Simulation summary

According to PBE, CoFe [No. 65] (remark: doubtful: it includes the strain energy of another functional's geometry) has an energy relative to the I41/amd structure of -65.48 meV/atom.
According to LDA, Pb3HfTi2O9 [No. 25] has a volume of 12.7 Å³/atom.
At the PW91 level, NaNbO2 [No. 156] shows a density of states within about 0.2 eV of the Fermi level of 0.515 states/eV per atom.
According to Buckingham (force field), TiO2(B) [C2/m] (+1.6% biaxial strain in the (001) plane) has an energy relative to the unstrained cell of 6.931 meV/atom and a mean in-plane stress, positive in tension of 5.598 GPa.
According to r2SCAN, Mg2SnSiO6 [No. 146] has an energy of formation of -2.64 eV/atom.
According to PBEsol, GeSi3 [No. 8] (uniaxially strained by -0.5% along [100]) has a mean electron mass of 0.27 m_e.
At the PBEsol level, ZrTi3O8 [C222] (+1.5% uniaxial strain along [001]) shows a mean electron mass of 0.63 m_e.
At the PET-OMat-S (machine-learned potential) level, CoCuAl2 [No. 160] shows a lowest optical phonon at the zone centre (negative if imaginary) of 101.4 cm⁻¹.
At the SevenNet-0 (machine-learned potential) level, InGaSb2 [No. 156] (+2% (0001) biaxial strain) shows an energy relative to the unstrained cell of 4.780 meV/atom and a mean in-plane stress, positive in tension of 1.152 GPa.
According to MACE-MPA-0 (machine-learned potential), Ga3Al2Sb5 [C2] has a volume of 29.8 Å³/atom.
Experimentally, Li2ThN2 (P-3) has a volume of 13.11 Å³/atom (diffraction). At the MACE-MPA-0 (machine-learned potential) level, Li2ThN2 [No. 147] shows a volume of 13.1 Å³/atom.
According to r2SCAN, Li5MoNAs2 [No. 123] has an energy of formation of -0.54 eV/atom.
Experiment gives unstrained Ba2LaNbO6 (C2/m) a volume of 15.61 Å³/atom (300 K, diffraction). According to PBEsol, Ba2LaNbO6 [C2/m] (-1.6% biaxial strain in the (010) plane) has a volume of 15.5 Å³/atom.
According to PBE, TiCrS3 [No. 161] has a density of 3.812 g/cm³, a mean distance to the nearest neighbour of 2.394 Å, a lattice constant a of 5.959 Å, a lattice constant c of 16.66 Å and a mean distance from the S site to its 4 nearest neighbours of 2.417 Å.
At the GFN1-xTB (tight binding) level, Al2PAs [P3m1] (+1.2% biaxial strain in the (0001) plane) shows a volume of 21.8 Å³/atom.
According to MACE-MPA-0 (machine-learned potential), Sn5Ge7Si4 [P3m1] has an energy of formation of 0.09 eV/atom.
At the HSE06 level, SnSiS2Se2 [No. 10] shows a calculated band gap of 1.25 eV.
According to PBE0@PBE, WSeTe [No. 187] (+1% (0001) biaxial strain) has a calculated band gap of 1.75 eV.
At the MACE-MPA-0 (machine-learned potential) level, HgGeSb2 [No. 160] (uniaxially strained by +1.6% along [0001]) shows an energy relative to the unstrained cell of 0.937 meV/atom and a uniaxial stress, positive in tension of 0.570 GPa.
At the rev-vdW-DF2 level, CdCl2-type cobalt chloride (-2.25% (0001) biaxial strain) shows a strain normal to the (0001) plane of 1.431 %.
At the PBE+D3(BJ) level, InGaSSe [No. 156] shows an energy of formation of -0.57 eV/atom.
According to PBEsol+D3(BJ), In3GaSe4 [No. 156] (uniaxially strained by -0.75% along [1-100]) has a hole mass (harmonic mean over directions) of 0.110 m_e.
At the r2SCAN level, TiSn3S4Se4 [No. 12] (uniaxially strained by -2.4% along [001]) shows an energy relative to the unstrained cell of 4.036 meV/atom and a uniaxial stress, positive in tension of -2.121 GPa.
According to MACE-MPA-0 (machine-learned potential), ZrTiMoN3 [No. 156] has an elastic constant C44 of 128.0 GPa.